Calculated properties

* trigonal Pb2SnSe3(11-20) surface (space group #164), 4.3-Å-thick slab: RPBE calculated lowest direct bandgap 1.425 eV [observed: Pb2SnSe3 (alloy, Fm-3m): band gap 0.1 eV (film, doped, 2 K, infrared Landau-level magneto-spectroscopy)]
* orthorhombic Mn3Fe2RuAs3 (space group #38): SevenNet-l3i5 (machine-learned potential) bulk modulus K 169 GPa
* trigonal Mg2ZnO3 (space group #164), neutral point defect V(O) (next to 6 Mg), vs. pure elements, 24 atoms/cell: WC (remark: doubtful: it includes the strain energy of another functional's geometry) ΔEf 7.0 eV
* monoclinic SnSiO4(010) surface (space group #7), 10.7-Å-thick slab: HSE06@PBE electron affinity χ 4.8 eV
* orthorhombic Hf4ZrN5 (space group #71): PET-OMat-S (machine-learned potential) formation energy from the elements -1.8 eV/atom
* Hf2TiZrSe7Te, sheet: PBEsol ⟨dNN⟩ 2.624 angstrom, thickness d from the bottommost to the topmost atom 3.477 angstrom, length of lattice vector a 3.650 angstrom, b-axis lattice constant 12.77 angstrom, average bond length from Hf to its 6 closest atoms 2.666 angstrom, average bond length from Ti to its 6 closest atoms 2.570 angstrom
* orthorhombic Hg2GeO4 (space group #70), 2D sheet, 2-layer stack: PBE+D3(BJ) electron affinity χ 4.3 eV
* trigonal MoCrC2(10-10) surface (space group #164), 9.7-Å-thick slab: SevenNet-0 (machine-learned potential) surface energy 1.5 J/m2
* orthorhombic IrPd2 (space group #65): PBEsol average volume per atom 14 Å3/atom
* GaAlTe2, 2D sheet: optB86b-vdW (remark: doubtful) ionization energy 5.3 eV
* monoclinic WMoS4 (space group #8): PBE+D3(BJ) formation energy from the elements -1.0 eV/atom
* rhombohedral cesium germanium tribromide(11-20) surface (space group #160), 4.0-Å-thick slab: PBE0@PBE electron affinity χ 2.1 eV
* orthorhombic Fe8Co4Ni3Pd (space group #25): PBEsol net magnetization 1.8 Bohr magnetons per atom
* PtGa, thin film exposing the (110) face, ~10 Å thick, outermost Ga replaced by Al: PBEsol ⟨dNN⟩ 2.512 angstrom, thickness d from the bottommost to the topmost atom 9.531 angstrom, nearest-neighbor distance between a substituted site and the rest of the film 2.476 angstrom
* monoclinic HgZnSeSO8 (space group #6), neutral point defect V(O) (site 3 of 6), vs. pure elements, 24 atoms/cell: MACE-MPA-0 (machine-learned potential) ΔEf 2.5 eV
* C54 titanium disilicide (space group #70), point defect Nb(Ti), 12.5% Nb doping: r2SCAN length of lattice vector a 4.790 angstrom, b-axis lattice constant 8.244 angstrom, lattice constant c 8.541 angstrom, average distance from the dopant site to its 10 nearest neighbors 2.695 angstrom, volume change per atom 0.455 %